Calculated properties

HSE predicts that dolomite-type BaB2SnO6 (-1.5% biaxial strain parallel to (0001)) has a theoretical Eg of 5.72 eV. r²SCAN+D3(BJ) gives BaHN (space group I4mm, tetragonal) (remark: without LO-TO splitting) a maximum zone-center phonon frequency (no LO-TO splitting) of 3280 cm^-1. r²SCAN+rVV10 predicts that TaPt2S2Se4 (space group P3m1, trigonal) has an enthalpy of formation of -0.63 eV atom⁻¹. r²SCAN gives SiC (silicon carbide) (space group P3m1, trigonal) (+1.5% axial strain in the [11-20] direction) a volume of 10.4 Å³ per atom. Measurements on unstrained SiC (R3m) find a volume of 10.34 Å³/atom (diffraction). PET-MAD-S 1.6 (machine-learned potential) predicts that SrCaY2Au4Zn4 (space group C2/m, monoclinic) has a K0 of 58 GPa. GGA-PBEsol predicts that Mg2ScPd2 (space group C2/m, monoclinic) (-0.8% axial strain in the [001] direction) (remark: without LO-TO splitting) has a maximum zone-center phonon frequency (no LO-TO splitting) of 283 cm^-1. r²SCAN+D3(BJ)-ATM gives Cu3AsTe2Se2 (space group C2, monoclinic) a volume of 23.5 Å³ per atom. HSE predicts that SrAg2SiS3Se (space group P1, triclinic) has a volume of 23.0 Å³ per atom. LAK predicts that CaMg2As2 (space group P-3m1, trigonal) has a theoretical Eg of 1.89 eV. r²SCAN predicts that Ta3NbW4 (space group P4/mmm, tetragonal) has a phonon-limited basal-plane resistivity at 300 K of 6.765 micro-ohm cm, a c-axis resistivity due to electron-phonon scattering at 300 K of 8.289 micro-ohm cm, an electron-phonon coupling parameter of 0.462 and a conduction-electron mean free path at 300 K of 10.79 nm. TASK predicts that AlBAsSb (space group R3m, rhombohedral) (remark: doubtful: the cell's symmetry or starting geometry may have kept it from a lower structure) has an electronic density of states near the Fermi level (within about 0.2 eV) of 0.082 states/eV per atom. GGA-PBEsol gives ScPt2Ni (space group P4/mmm, tetragonal) a magnetization M of 0.11 μB/atom.